Calculated properties

* stannous fluoride (SnF2) (P4/nmm, #129): HISS computed band-gap energy 4.4 eV
* cubic titanium trialuminide: DFT-r2SCAN cell volume per atom 15 Å3/atom
* ZrPtSi (zirconium platinum silicide) (Pnma, #62): r2SCAN+SOC cell volume per atom 16 Å3/atom; vs lab value: volume = 16.17 Å³/atom (295 K, diffraction)
* triuranium silicide (U3Si) (Pm-3m, #221): PBEsol+SOC cell volume per atom 19 Å3/atom; vs lab value: volume = 20.52 Å³/atom (diffraction)
* intermetallic Zn2Gd (Fd-3m, #227), +1% [110] uniaxial strain: DFT-PBEsol density of states within about 0.2 eV of the Fermi energy 0.638 states/eV per atom, maximum atom-resolved spin moment 6.822 μ_B, E_strained − E_unstrained 0.601 meV/atom, σ (uniaxial, tension positive) 1.068 GPa
* lithium hexafluorotantalate (LiTaF6) (P42/mcm, #132): DFT-HSE06 elastic stiffness constant C13 13.38 GPa, elastic stiffness constant C33 51.31 GPa, elastic stiffness constant C44 3.75 GPa, Poisson's ratio ν_H in the Hill approximation 0.389, polycrystalline P-wave velocity 2.809 km/s, polycrystalline shear wave velocity 1.197 km/s
* Cd4Mn6TeS3Se6 (Pm, #6), collinear AFM, moments changing sign from one (010) plane to the next: DFT-r2SCAN net magnetization 0.0 μB/atom
* LiHg2TlS4 (lithium mercury thallium sulfide) (I-42m, #121): PBEsol+D3(BJ) min. optical phonon freq. at Γ (imag. as negative) 31.80 cm⁻¹